Computed values

- Ba₂ZnWO₆ (Fm3̄m, No. 225): MACE-MPA-0 (machine-learned potential) volume 14.1 Å³/atom; vs experimental value: volume = 13.37 Å³/atom (diffraction)
- MgCd₃SeTe₃ (P3m1, No. 156): PET-MAD-S 1.6 (machine-learned potential) bulk modulus 39 GPa